First-principles data

[DFT-HSE06] cesium triborate (space group P212121): unit-cell parameter a = 6.003 Å, length of lattice vector b = 8.471 Å, cell parameter along the c axis = 9.941 Å; vs observed: a = 6.18, b = 8.48, c = 9.17 Å (diffraction, on the paper's own axes)
[r2SCANh] KGaSnSe4 (space group I222): unit-cell parameter a = 6.454 Å, length of lattice vector b = 8.324 Å, cell parameter along the c axis = 8.286 Å